As measured, FeS (P-62c) has a volume of 15.11 Å³/atom (diffraction). Calculations on FeS (iron monosulfide) in P6$_{3}$/mmc with LDA yield an atomic volume of 11.5 Å³ per atom.
In the lab, Sr2P2O7 (Pna21) shows a volume of 14.42 Å³/atom (diffraction). Calculations on Sr$_{2}$P$_{2}$O$_{7}$ (distrontium diphosphate) in C2/m with r2SCAN yield an atomic volume of 14.7 Å³ per atom.
With vdW-DF, we obtain for HgAl2 in Fm-3m an atomic volume of 22.1 Å³ per atom.
Calculations on TaNb$_{2}$Au$_{6}$Pb$_{3}$ in Cmmm with SOGGA yield an atomic volume of 19.5 Å³ per atom.
With PET-OMAD-S+D3(BJ) (machine-learned potential), we obtain for CsMgBr3 in P6_3/mmc, No. 194 an atomic volume of 29.6 Å³ per atom.
Calculations on La$_{4}$PtIn$_{3}$ in Pmm2 with HSE12s yield an atomic volume of 31.1 Å³ per atom.
With PET-OMat-S (machine-learned potential), we obtain for AlGaSb$_{2}$O$_{8}$ in P2 (+1% (001) biaxial strain) an atomic volume of 10.8 Å³ per atom.
With WC, we obtain for NiLi3 in P4/mmm an atomic volume of 14.4 Å³ per atom.